Calculated properties

crystal & symmetry & method & average volume per atom [Å^3/atom] & observed \\
\hline
C$_{4}$H$_{8}$N$_{2}$O$_{2}$Te & P-1 & HSE06+D3 & 10.5 & - \\
thallium sodium zinc oxide TlNaZn$_{3}$O$_{4}$ & Cm & MACE-MPA-0 (machine-learned potential) & 14.7 & - \\
AsGaO$_{2}$S & P4mm & HSE06 & 14.1 & - \\
C8H6S2 & P21/c & HSE06+D3 & 12.0 & volume = 11.85 Å³/atom (173 K, diffraction) \\